First-principles data

Ga₂Al₂GeO₈ (C2/m) by r2SCAN+D3(BJ) → theoretical smallest direct gap 3.839 eV
monoclinic KO₃Cl (010) surface (P2₁/m), 5.6-Å-thick slab by HSE06@PBE → ionization potential 7.98 eV
β-Si₃N₄, C atom occupying a N lattice site (C_{N}) (site 2 of 2), 12.5% C substitution by DFT-PBE (remark: doubtful) → net spin moment of the cell 0.111 μB, largest spin moment on one atom 0.044 μB
TaGa3, (100) film, about 10 Å thick, with Cd for the outermost Ga by DFT-PBEsol → work function 4.46 eV
Cs₂SnI₆ (Fm3̄m), neutral Ne interstitial (Neᵢ), periodic cell with 36 atoms by DFT-HSE06 → theoretical widest gap near the Fermi level 2.190 eV, theoretical gap between filled and empty levels 1.083 eV
RuCo₂ (P3̄m1) by DFT-PBEsol (remark: not the ground state) → lattice constant a 2.553 Å, lattice constant c 6.102 Å, density 10.56 g/cm³, mean distance to the nearest neighbour 2.470 Å, shortest distance between two atoms 2.428 Å
BaGa2As2 (P21/c), (010) surface, 9.9 Å film by HSE06@PBE → theoretical smallest direct gap 1.192 eV
CoSn2 (I4/mcm) by DFT-PBEsol → lattice constant a 6.278 Å, lattice constant c 5.399 Å [measured: a = 6.36, c = 5.45 Å (CuAl2 type, X-ray diffraction)]
W₂Mo₂SSe₇ (P3m1), neutral S-on-W antisite (S_{W}) (next to 3 S and 3 Se), 36-atom simulation cell, with respect to the elemental phases by r2SCAN+D3(BJ) → defect formation energy 5.00 eV
CoPt3Cu2 (P3m1) by MACE-MPA-0 (machine-learned potential) → energy of formation -0.07 eV per atom
Ta₂NbN₃ (010) surface (Amm2), 7.3-Å-thick slab by DFT-r2SCAN → density of states within about 0.2 eV of the Fermi level 0.489 states/eV per atom
BiSbSe₂Te (R3m), two-dimensional crystal, 1-layer-thick film by PBE0@PBE → electron affinity 4.22 eV
Mo₂S₃Se (P6̄m2), neutral Mo-on-Se antisite (Mo_{Se}), 36-atom simulation cell, with respect to the elemental phases by DFT (LDA) (remark: doubtful: it includes the strain energy of another functional's geometry) → defect formation energy 5.00 eV
Pt3TeSSe4 (Cm), (010) surface, 7.6 Å film by DFT-PBEsol → surface energy 1.04 J/m²
orthorhombic OsB2 (Pmmn) by DFT-PBEsol → volume 9.1 Å³ per atom [measured: volume 9.18 Å³/atom (diffraction)]
HfSn3O8 (C222), Si substituting for Sn (site 2 of 2), 1 in 12 by DFT-PBEsol → substitution energy -1.90 eV
FeOCl (Pmmn) by LDA+U → largest spin moment on one atom 4.086 μB
InSbSe₃, two-dimensional crystal by DFT-PBEsol (remark: doubtful) → ionization potential 5.78 eV
ZnO (P42/mnm) by MACE-MPA-0 (machine-learned potential) → volume 13.0 Å³ per atom [measured: ZnO (P63mc): volume 11.80 Å³/atom (diffraction)]
Al₅Sb₄As (I4̄) by DFT-PBE → volume 28.8 Å³ per atom
CaHfAs₂ (R3̄m), neutral Hf monovacancy (V_{Hf}), 28-atom supercell under -0.5% (0001) biaxial strain ({111} of the parent cubic lattice), pure-element chemical potentials by DFT-PBEsol → defect formation energy 5.54 eV
SnPt2Se6, sheet by DFT-PBE → energy of formation -0.38 eV per atom
Hg₂SeTe (R3m), Zn atom occupying a Hg lattice site (Zn_{Hg}) (next to 1 Se and 3 Te), 1 of 14 replaced by r2SCAN+rVV10 (remark: doubtful: it includes the strain energy of another functional's geometry) → substitution energy -0.93 eV
TiCo₃, (111) slab, about 8 Å thick, with rhodium in place of the outermost cobalt by DFT-PBEsol → work function 5.10 eV